Simulation summary

MACE-MPA-0 (machine-learned potential) run on Ga3PAsSb (P3m1) finished: volume per atom = 25 Å^3/atom
GGA-PBE run on GaHf2 (I4/mcm), (101)-oriented surface, 6.2 Å thick finished: electronic DOS in a window of about ±0.2 eV centered on the Fermi energy = 0.803 states/eV per atom
MS2 run on fcc aluminum finished: electronic DOS in a window of about ±0.4 eV centered on the Fermi energy = 0.402 states/eV per atom
r2SCAN meta-GGA run on half-Heusler yttrium platinum bismuthide, (110)-oriented surface, 7.2 Å thick finished: surface energy γ = 1.1 J m-2
HSE06@PBE run on WMoSe4 (C2/m), sheet, 1 layer finished: computed energy gap = 2.1 eV [experiment: Mo0.5W0.5Se2 (monolayer, P63/mmc): optical gap = 1.57 eV (monolayer, 300 K, photoluminescence)]
PBE+D3(BJ) run on Ga4Te2SeS (P3m1) finished: unit-cell edge length a = 3.896 angstrom, c = 32.12 angstrom
HSE03 run on AlIn3GaP5 (Pm) (remark: doubtful: it includes the strain energy of another functional's geometry) finished: alloy formation enthalpy from the R3m parent compounds In4GaP5 and Al4GaP5 = 6.071 meV atom⁻¹
PBE+D3(BJ) run on TiS3 (P21/m), sheet, 2 layers finished: average distance from each atom to its closest neighbor = 2.247 angstrom, vertical distance between the top and bottom atoms = 14.30 angstrom, average interlayer spacing = 8.628 angstrom
GGA-PBE run on AgInTe2 (silver indium telluride) (R3m), (11-20)-oriented surface, 7.0 Å thick finished: surface energy γ = 0.2 J m-2
PBE0@PBE run on GaInS2 (R3m) finished: computed lowest direct band-gap energy E_dir = 2.251 eV
PBEsol+D3(BJ) run on BiSrSbO6 (P312) finished: average electron effective mass = 0.40 m_0
PET-OMat-S (machine-learned potential) run on Al2Ga3ScN6 (P3m1) finished: incompressibility = 167 GPa
DFT-LDA run on NbW2CN2 (P-6m2), (11-20) surface, 4.3 Å film finished: WF = 4.5 eV
HSE06 hybrid DFT run on HfSi3O8 (P2/m), point defect N_O (site 2 of 4), 12.5% N substitution (remark: doubtful) finished: computed largest Eg near the Fermi energy = 1.000 eV
PBE0@PBE run on B3PAsSb (P3m1) finished: computed lowest direct band-gap energy E_dir = 2.962 eV
GGA-PBEsol run on InSc3N4 (Cmmm), point defect Mg_In, site fraction 1/4 finished: unit-cell edge length a = 6.341 angstrom, lattice parameter b = 9.042 angstrom, c = 3.189 angstrom, average distance from the dopant site to its 6 nearest neighbors = 2.270 angstrom, change in average atomic volume = -1.050 %
HSE06 hybrid DFT run on TiSiC2 (P3m1), (11-20)-oriented surface, 8.1 Å thick finished: computed lowest direct band-gap energy E_dir = 1.877 eV
PET-MAD-S 1.6 (machine-learned potential) run on D0a AlCu3, (001)-oriented surface, 9.1 Å thick finished: surface energy γ = 1.7 J m-2
GGA-PBE run on Zn2SiGeP4 (I-4) finished: average electron effective mass = 0.48 m_0
PBE+D3(BJ) run on Mo2WS4Se2 (Cm), sheet, 1L nanosheet finished: average electron effective mass = 0.50 m_0
GGA-PBE run on TiHfSi4 (F222), (110)-oriented surface, 8.5 Å thick finished: surface energy γ = 2.1 J m-2
rVV10 run on MoSTe (Cm), point defect V_S× (site 2 of 3), 27-site supercell, all Δμ = 0 relative to the elemental phases finished: defect formation energy = 3.0 eV
GGA-PBEsol run on CdZnTe2 (P3m1), P substituting for Te (next to 3 Cd and 1 Zn), 1 in 18 finished: unit-cell edge length a = 4.384 angstrom, c = 7.298 angstrom, average distance from the dopant site to its 4 nearest neighbors = 2.438 angstrom, change in average atomic volume = -2.040 %
GGA-PBEsol run on CuAgEu2P2 (P-6m2), point defect V_Cu×, supercell size: 24 atoms finished: avg. 1NN radial relaxation around the defect (+ outward, − inward) = 0.067 angstrom, max. displacement of host atoms = 0.077 angstrom